Simulation summary

Compound & Symmetry & Case & Theory & Average volume per atom [Å3/atom] & measured \\
\hline
HGaO2 & P213 & - & DFT (r2SCAN) & 7.5 & HGaO2 (Pnma): volume = 8.19 Å³/atom (diffraction) \\
monoclinic AlCo$_{2}$CuO$_{4}$ & C2/m, No. 12 & ε$_{biax}$ = -1.5% in the (001) plane & DFT (PBE) & 10.1 & - \\
tetragonal H$_{6}$Sr$_{2}$Zn & I4/mmm, No. 139 & - & PET-MAD-S 1.6 (machine-learned potential) & 11.8 & - \\
monoclinic Ga$_{2}$Se$_{3}$ & - & - & DFT (PBEsol) & 24.5 & volume = 24.56 Å³/atom (diffraction) \\
In2Ga2S3Se & P3m1 & +0.5% biaxial strain in the (0001) plane & PET-MAD-S 1.6+D3(BJ) (machine-learned potential) & 24.7 & - \\
cubic CuZr & Pm$\bar{3}$m, No. 221 & - & PET-OMat-S (machine-learned potential) & 17.4 & - \\
rhombohedral Ga$_{7}$N$_{4}$P$_{3}$ & R3m, No. 160 & +3% uniaxial strain parallel to [0001] & DFT (PBEsol) & 15.1 & - \\
ZrVMnOs & F-43m & - & PBE+rVV10L & 14.8 & - \\
rock-salt PbTe & Fm$\bar{3}$m, No. 225 & - & DFT (r2SCAN) & 34.9 & volume = 33.61 Å³/atom (298 K, diffraction) \\
CsCl-type PTh & - & - & PBEsol+SOC & 21.6 & PTh (Fm-3m): volume = 24.69 Å³/atom (diffraction) \\
TaNbCo6 & P-6m2 & +1.2% uniaxial strain along [1-100] & SevenNet-0 (machine-learned potential) & 12.1 & - \\
AlB2-type B$_{2}$Cr & - & - & DFT (PBEsol) & 7.4 & volume = 7.82 Å³/atom (diffraction) \\
hexagonal Co$_{6}$MoTa & P$\bar{6}$m2, No. 187 & - & PET-OMat-S (machine-learned potential) & 11.7 & - \\
monoclinic Ge$_{2}$N$_{8}$Si$_{3}$Sn & C2/m, No. 12 & +3.6% uniaxial strain parallel to [100] & DFT-LDA & 9.8 & - \\
SrHfO3 & Cmcm & - & PET-OMat-S (machine-learned potential) & 13.9 & - \\
hcp Cu & P6$_{3}$/mmc, No. 194 & +1% uniaxial strain parallel to [11$\bar{2}$0] & GFN1-xTB (tight binding) & 14.0 & unstrained Cu (Fm-3m): volume = 11.50 Å³/atom (diffraction) \\
h-Al$_{2}$Ti & - & +1% uniaxial strain parallel to [010] & EAM (force field) & 16.7 & unstrained Al2Ti (Cmmm): volume = 16.09 Å³/atom (diffraction) \\
orthorhombic Cr$_{2}$La$_{4}$O$_{19}$Os$_{4}$ & I222, No. 23 & - & PBE+U & 12.9 & - \\
rhombohedral CMgSeSn & R3m, No. 160 & - & DFT (PBEsol) & 21.6 & - \\
monoclinic Ge$_{3}$Si$_{5}$V$_{2}$W$_{2}$ & Pm, No. 6 & - & DFT (PBEsol) & 13.6 & - \\
monoclinic BRu$_{2}$Sb & P2$_{1}$, No. 4 & - & RPBE & 16.2 & - \\
cubic Br$_{4}$GeZn$_{4}$ & P$\bar{4}$3m, No. 215 & - & DFT (PBE) & 28.3 & - \\
monoclinic F$_{10}$ORb$_{2}$V$_{2}$ & P2/c, No. 13 & - & PBE+U & 18.4 & - \\
Ge7Sn & P3m1 & - & PET-OMat-S (machine-learned potential) & 25.5 & - \\
tetragonal LaPtSi & I4$_{1}$md, No. 109 & - & MACE-MPA-0 (machine-learned potential) & 22.6 & - \\
Fe2PtPd & I4/mmm & - & PET-OMat-S (machine-learned potential) & 13.1 & - \\
orthorhombic InO$_{4}$Sb$_{3}$Se$_{2}$ & Amm2, No. 38 & - & MACE-MPA-0 (machine-learned potential) & 17.1 & - \\
trigonal In$_{3}$Ni$_{2}$ & P$\bar{3}$m1, No. 164 & ε$_{biax}$ = +1% in the (0001) plane & DFT (PBE) & 18.5 & unstrained In3Ni2 (P-3m1): volume = 17.65 Å³/atom (diffraction) \\
rhombohedral CdO$_{6}$SnTi$_{2}$ & R3, No. 146 & - & DFT-LDA & 12.1 & - \\
hexagonal As$_{3}$B$_{2}$Sb & P$\bar{6}$m2, No. 187 & ε$_{biax}$ = -2% in the (0001) plane & PBE+D3(BJ) & 19.8 & - \\
InAlN2 & Pmn21 & - & DFT (PBEsol) & 12.7 & - \\
orthorhombic Co$_{4}$Fe$_{2}$MnNi$_{5}$ & Pmm2, No. 25 & ε$_{biax}$ = +1.6% in the (001) plane & MEAM (force field) & 11.4 & - \\